Task: estimate the DFT-LDA result for Co3 Fe3 Ga2 Rh2 [#99].
Answer: computed bandgap 0.00 eV

Q: What does MS2 give for Hf1 Re1 S2 Se2 [#187] (+3.6% (0001) biaxial strain)?
A: The computed bandgap is 0.00 eV.

Q: What does PBE+D3(BJ) give for alpha′-Ag3In [#221] (-0.8% (111) biaxial strain)?
A: The computed bandgap is 0.00 eV.

Q: What does HSE06 hybrid DFT give for TiGe3O8 [C2/m]?
A: The computed bandgap is 3.40 eV.

Task: estimate the DFT (PBEsol) result for ordered Sn0.4Ge0.3Si0.3 [#44] (+0.75% [001] uniaxial strain).
Answer: computed bandgap 0.00 eV

Task: estimate the r2SCAN meta-GGA result for O10 Sb1 Ta3 [#99] (pressurized to 3 GPa).
Answer: computed bandgap 2.10 eV

Q: What does HSE06@PBE give for Cd2 Mg1 S3 [#119]?
A: The computed bandgap is 2.57 eV.

Task: estimate the DFT-LDA result for Al2 C4 W3 Zr3 [#164] (in the unit cell of Ti3W3Al2C4).
Answer: computed bandgap 0.00 eV

Q: What does PBE0 give for ordered Hf0.5Ti0.5O2 [#47] (sheared by +4.5% between the [001] and [100] axes)?
A: The computed bandgap is 4.07 eV.
Experiment gives Hf0.5Ti0.5O2 (orthorhombic, Pbcn) an optical gap of 3.42 eV (film, annealed, indirect allowed transition, XPS Hf:Ti 0.38:0.62, optical absorption).

Q: What does r2SCAN meta-GGA give for Se1 Te1 W1 [#156]?
A: The computed bandgap is 0.64 eV.

Task: estimate the PBE0@PBE result for Na6Cl5Br [Cmmm] (-0.5% biaxial strain in the (010) plane).
Answer: computed bandgap 6.84 eV

Task: estimate the DFT (PBEsol) result for Ag1 Co2 Pd1 [#10] (spin polarisation off).
Answer: computed bandgap 0.00 eV

Q: What does PW91 give for Al2 Cd1 Se2 Te2 [#5] (ordered C2 structure with 67% unlike-atom pairs)?
A: The computed bandgap is 1.63 eV.

Q: What does PBE0@PBE give for cubic BAs [#216] (sheared by +3.38% between the [001] and [110] axes)?
A: The computed bandgap is 2.25 eV.
In experiments on unstrained BAs (cubic (zinc blende), F-43m), the band gap is 1.82 eV (single crystal, 300 K, UV-visible absorption).

Task: estimate the PBE0@PBE result for β-NaFeO2-type ZnGeN2 (+1% (001) biaxial strain).
Answer: computed bandgap 3.55 eV
In experiments on unstrained ZnGeN2 (Pna21), the band gap is 3.42 eV (powder).

Task: estimate the DFT (PBEsol) result for TaN [I41md] (+2% biaxial strain in the (001) plane).
Answer: computed bandgap 0.66 eV
Experimentally, unstrained TaN (ε, hexagonal, P-62m) has a band gap of 0 eV (a metal, no gap).